DFT results

Calculations on the (110) surface of MnZn [Pm-3m] (10.4 Å film) with GGA-PBEsol yield a mean distance to the closest neighbouring atom of 2.541 Å, a slab thickness between the outermost nuclei of 8.554 Å and a shortest interatomic distance of 2.531 Å.
With RPBE, we obtain for the IrPd (101̄1) surface [#166] (4.7 Å thick) (remark: doubtful: it includes the strain energy of another functional's geometry) an E_surf of 2.0 J m⁻².
Calculations on a neutral C vacancy (site 1 of 3) in Ge3Si2C3 [P3m1] (32-atom cell, from the pure elements) with MACE-MPA-0 (machine-learned potential) yield a formation enthalpy of 0.7 eV.
Calculations on AlC₂V [#160] with GGA-PBEsol yield an elastic-constant Debye temperature TD of 617.2 K.
Calculations on the Si₂SrZn₂ (010) surface [#44] (8.9 Å thick) with GGA-PBE yield a mean distance to the closest neighbouring atom of 2.635 Å, a slab thickness between the outermost nuclei of 6.742 Å and a shortest interatomic distance of 2.459 Å.
Calculations on the hcp Co (0001) surface [#194] (17.8 Å thick) with PBE+D2 yield a magnetic moment per atom of 1.6 μB per atom.
Calculations on the PbSSnTe (112̄0) surface [#160] (8.8 Å thick) with r²SCAN yield an E_vac − E_VBM of 4.7 eV.
Calculations on Li₃PS₃Se [#8] with HSE (remark: doubtful: it includes the strain energy of another functional's geometry) yield an enthalpy of mixing ΔH_mix from the I4̄2m end members Li₃PS₄ and Li₃PSe₄ of 2.969 meV/atom.
Calculations on Si-site Ga (GaSi) in C54-Si₂Ti (4.17% Ga-doped) with GGA-PBE yield an electronic DOS in a window of about ±0.4 eV centered on the Fermi energy of 0.393 states/eV per atom.
With GGA-PBE, we obtain for a neutral Pb vacancy (VPb) in CaNi₄PbSi₂ [#187] (32 atoms per supercell, pure elements as reference) (remark: doubtful: it includes the strain energy of another functional's geometry) a formation enthalpy of 1.3 eV.
With GGA-PBE, we obtain for Sn-site Sb (SbSn) in a sheet of S₆Sn₂Ti (on 1 of 6 sublattice sites) a lattice parameter a of 3.606 Å, a unit-cell parameter b of 19.03 Å, a distance between the outermost atomic planes of 3.005 Å, a mean dopant-site bond length (CN = 6) of 2.584 Å and a relative change in area per atom of 0.269 %.
With r²SCAN, we obtain for the (100) surface of HfZrSi2 [P21/m] (5.3 Å film) an electronic DOS in a window of about ±0.2 eV centered on the Fermi energy of 0.557 states/eV per atom.
With GGA-PBEsol, we obtain for CCuMn₃ [#166] a mean atomic volume of 11 Å3/atom.
Calculations on N substituting for O (next to 1 Hf and 1 Ti) in HfGeTi2O8 [P3] (12.5% N) with LAK yield a M_tot per cell of 1 μB and a largest local magnetic moment (spin contribution) of 0.602 μB.
Calculations on Tc [Fm-3m] with GGA-PBEsol yield an electronic DOS in a window of about ±0.4 eV centered on the Fermi energy of 1.073 states/eV per atom.
Calculations on BrCl₅Cs₂GeSn [#47] with GGA-PBEsol (remark: doubtful: the cell and its end members may not have kept one structure) yield an enthalpy of mixing ΔH_mix from the P4/mmm end members Cs₂SnGeBr₆ and Cs₂SnGeCl₆ of -3.402 meV/atom.
With GGA-PBE, we obtain for In-site Cd (CdIn) (site 3 of 6) in AsIn₂N [#156] (5.56% Cd-doped) an electronic DOS in a window of about ±0.4 eV centered on the Fermi energy of 0.136 states/eV per atom.
Calculations on the L21 Co₂FeGe (110) surface (8.0 Å thick) with GGA-PBEsol yield an E_vac − EF of 4.8 eV.
With vdW-DF-C09, we obtain for an atomically thin sheet of NbS₈Sn₃ [#164] (2L) (remark: doubtful: the cells may differ in a second way, such as a distortion that only some of them made, so their differences needn't come from the stated change) an electronic DOS in a window of about ±0.2 eV centered on the Fermi energy of 0.329 states/eV per atom.
Calculations on neutral interstitial Si (Siᵢ) in LaRuSi [#129] (cell size N_atoms = 24) with r²SCAN yield an electronic DOS in a window of about ±0.4 eV centered on the Fermi energy of 0.571 states/eV per atom.
Calculations on a neutral Hf vacancy (VHf) in C₃HfNbTa [#156] (cell size N_atoms = 24) with rev-vdW-DF2 yield an electronic DOS in a window of about ±0.4 eV centered on the Fermi energy of 0.279 states/eV per atom.
Calculations on an atomically thin sheet of HfSTe₃W with GGA-PBEsol (remark: doubtful) yield an E_vac − EF of 5.0 eV.
Calculations on an atomically thin sheet of 2H-Te₂W (4L) with HSE06@PBE yield an E_vac − E_CBM of 3.5 eV.
With r²SCAN, we obtain for In-site Ge (GeIn) (site 2 of 3) in a sheet of GaIn₅S₆ (on 1 of 15 sublattice sites) (remark: doubtful) an E_vac − EF of 4.5 eV.
As measured, S2Sn (P-3m1) has an electron affinity of 4.16 eV (single crystal, 300 K, slight surface contamination, possible band bending, XPS and IPES). Calculations on an atomically thin sheet of 4H-S₂Sn (3L) with HSEsol yield an E_vac − E_CBM of 5.2 eV.
Calculations on the Pb₂SeSnTe₂ (101̄0) surface [#164] (15.7 Å thick) with r2SCAN+rVV10 yield an E_vac − E_CBM of 3.9 eV.
Calculations on the AgAl (112̄0) surface [#166] (4.4 Å thick) with optB88-vdW yield a calculated E_gap of 0.0 eV.
Calculations on the (010) surface of TiNbO4 [Cmmm] (10.2 Å film) with WC yield an E_vac − EF of 4.5 eV.
Calculations on a neutral F vacancy (VF) (site 2 of 2) in 6H-F₃MgRb (cell size N_atoms = 30) with GGA-PBEsol yield an average outward movement of the atoms coordinating the defect site of 0.062 Å and a maximum atomic displacement in the host lattice of 0.070 Å.
With PBEsol+D3(BJ), we obtain for a sheet of β-TeO2 [Pbca] (1 layer) a direction-averaged hole mass mh (harmonic mean) of 0.675 m0.
With GGA-PBEsol, we obtain for the MgO₂Sn (010) surface [#11] (3.5 Å thick) a calculated min. direct gap of 1.777 eV.
When MoPt2 (Immm) is measured, the volume is 15.06 Å³/atom (diffraction). With PET-MAD-S 1.6 (machine-learned potential), we obtain for MoPt2 [Immm] a mean atomic volume of 15 Å3/atom.